BKS (force field) gives the (100) facet of stishovite (silicon(IV) oxide) in No. 136 (10.6 Å thin film) a surface energy σ of 3.04 J/m^2. When SiO2 (amorphous) is measured, the mean surface energy is 0.27 J/m² (surface enthalpy).

GGA-PBEsol gives an elemental sulfur(001) slab in No. 221 (20.3 Å thin film) (remark: doubtful: the cells may differ in a second way, such as a distortion that only some of them made, so their differences needn't come from the stated change) a WF of 5.53 eV. In the lab, S (Fddd) shows a work function of 5.4 eV.

GGA-PBE gives ordered Hf₀.₇₅Zr₀.₂₅O₂ in No. 1 an enthalpy of formation of -3.54 eV per atom.

MACE-MPA-0 (machine-learned potential) predicts that rock-salt CaO in Fm-3m has a cell volume per atom of 14.1 Å³/atom. In experiments on it, the volume is 13.92 Å³/atom (298 K, diffraction).

GGA-PBEsol gives a neutral In-on-Sb antisite defect in ordered In₀.₅Al₀.₅P₀.₅Sb₀.₅ in No. 115 (32 atoms per supercell, pure elements as reference) a ΔEf of 1.49 eV.

PW91 gives bismuth oxyselenide in No. 139 a calculated bandgap energy of 0.52 eV.

TPSS gives Ga at the Ge position in ordered Ge₀.₂Si₀.₈C in No. 156 (1 out of 4) (remark: doubtful: it includes the strain energy of another functional's geometry) a substitution energy of 0.81 eV.

GFN1-xTB (tight binding) gives a neutral Si-on-Ge antisite (site 2 of 2) in Si2CGe in P3m1 (32-atom cell) a density of states within about 0.4 eV of the Fermi energy of 0.069 states/eV per atom.

GGA-PBE predicts that a TiNbCN(110) slab in No. 123 (8.7 Å thin film) (remark: doubtful: it includes the strain energy of another functional's geometry) has a surface energy σ of 1.30 J/m^2.

GGA-PBEsol gives Te at the As position (next to 1 Al and 3 Ga) in Ga₂AlAs₃ in No. 44 (1-in-15 doping, with +0.75% equibiaxial strain parallel to (001)) a unit-cell parameter a of 4.044 Å, a lattice parameter b of 12.12 Å, an average nearest-neighbor distance at the 4-coordinate dopant site of 2.693 Å and a relative change in mean atomic volume of 1.521 %.

HSE06@PBE gives cubic rubidium calcium trifluoride a calculated widest gap in the density of states around EF of 8.710 eV and a calculated energy of the lowest unoccupied state relative to the highest occupied state of 8.710 eV. In experiments on it, the band gap is 10.8 eV (perovskite, impurity luminescence excitation spectrum).

GGA-PBEsol gives Mg2PCl in P-6m2 a calculated minimum direct band gap of 1.150 eV.

r²SCAN0 gives Cl at the S position (site 1 of 2) in ordered AlTe₀.₂₅Se₀.₂₅S₀.₅ in No. 156 (1 out of 8) (remark: doubtful) a net magnetic moment of the simulation cell (spin only) of 0.500 μB and a maximum spin magnetic moment on a single atom of 0.023 μB.

GGA-PBEsol predicts that a body-centered cubic columbium(110) slab (18.5 Å thin film) has a WF of 4.63 eV. As measured, the (110) surface of Nb (Im-3m) has a work function of 4.63 eV ((110) face).

HSE06@PBE predicts that a wurtzite aluminium antimonide(11-20) slab in No. 186 (8.8 Å thin film) has a conduction band minimum below the vacuum level of 3.54 eV. Measurements on AlSb (zincblende, F-43m) find an electron affinity of 3.6 eV (300 K).

rigid-ion Morse (force field) gives MgZn3O4 in Cm a cell volume per atom of 11.7 Å³/atom.

GGA-PBE predicts that Y substituting for Sc in LiSc2Ga2 in P4/mbm (1 in 12) has a unit-cell parameter a of 6.905 Å, a cell length c of 4.153 Å, an average nearest-neighbor distance at the 15-coordinate dopant site of 3.277 Å and a relative change in mean atomic volume of 1.497 %.

GGA-PBEsol predicts that neutral interstitial Cu in antifluorite dimagnesium silicide (Si-rich case, periodic cell with 24 atoms) has a ΔEf of 0.69 eV.

r²SCAN+D3(BJ) predicts that a neutral As vacancy defect (site 5 of 6) in ordered Ga₀.₅Al₀.₅As in No. 156 (supercell size: 36 atoms) (remark: doubtful: the moment doesn't fit the electron count, so bands are partly filled on this k-mesh) has a calculated widest gap in the density of states around EF of 0.522 eV and a calculated energy of the lowest unoccupied state relative to the highest occupied state of 0.000 eV.

GGA-PBEsol gives a VNiP(110) slab in No. 216 (7.6 Å thin film) a magnetic moment per atom of 0.38 μB/atom.

GGA-PBEsol predicts that the (110) surface of Hf3AlN in Cmcm (12.6 Å film) has a surface energy σ of 2.47 J/m^2.

GGA-PBE gives an ordered LiCl₀.₇₅Br₀.₂₅(11-20) slab in No. 166 (5.6 Å thin film) a surface energy σ of 0.32 J/m^2.

HSE gives an ordered Ga₀.₂₅Al₀.₇₅P₀.₂₅Sb₀.₇₅(010) slab in No. 8 (4.2 Å thin film) an ionisation energy of 5.65 eV.

PBE+D3(BJ) gives a sheet of HgSnSe3 in P3m1 (1 layer) (remark: doubtful) a WF of 5.88 eV.

HSE predicts that a nitrate of potash-IV(010) slab (5.3 Å thin film) has a calculated minimum direct band gap of 5.518 eV.

GGA-PBEsol predicts that the (100) facet of matlockite (PbFCl) in No. 129 (4.1 Å thin film) has a calculated bandgap energy of 3.71 eV. In the lab, bulk PbFCl (P4/nmm) shows a band gap of 5.2 eV (single crystal, reflection spectroscopy).

vdW-DF-cx predicts that a tetragonal zirconium oxide(100) slab (5.4 Å thin film) (remark: doubtful: it includes the strain energy of another functional's geometry) has a surface energy σ of 1.94 J/m^2. Measurements on ZrO2 (tetragonal, P42/nmc) find a mean surface energy of 0.9 J/m² (nanostructure, surface enthalpy, nanocrystalline samples, area from XRD crystallite size, oxide melt solution calorimetry).

PBE+D3 gives the (11-20) surface of AlB2P3 in P3m1 (6.8 Å film) (remark: doubtful: it includes the strain energy of another functional's geometry) a surface energy σ of 1.11 J/m^2.

GGA-PBEsol predicts that wolframite-type scandium orthotantalate in No. 13 has a unit-cell parameter a of 4.804 Å, a lattice parameter b of 5.679 Å, a cell length c of 5.104 Å, a crystal density of 6.917 g/cm^3, an average nearest-neighbor distance ⟨dNN⟩ of 1.955 Å and a conventional-cell β of 91.44 degrees.

SevenNet-l3i5 (machine-learned potential) predicts that Na₃Ba₃Bi₂P in No. 174 has a cell volume per atom of 34.7 Å³/atom.

HSE06@PBE gives a neutral Mg vacancy (site 6 of 6) in Mg2SSe in Cm (36-atom cell) a calculated widest gap in the density of states around EF of 2.482 eV and a calculated energy of the lowest unoccupied state relative to the highest occupied state of 2.482 eV.

GGA-PBE gives the (100) surface of In2GaAs3 in I-4m2 (4.2 Å film) an ionisation energy of 5.02 eV.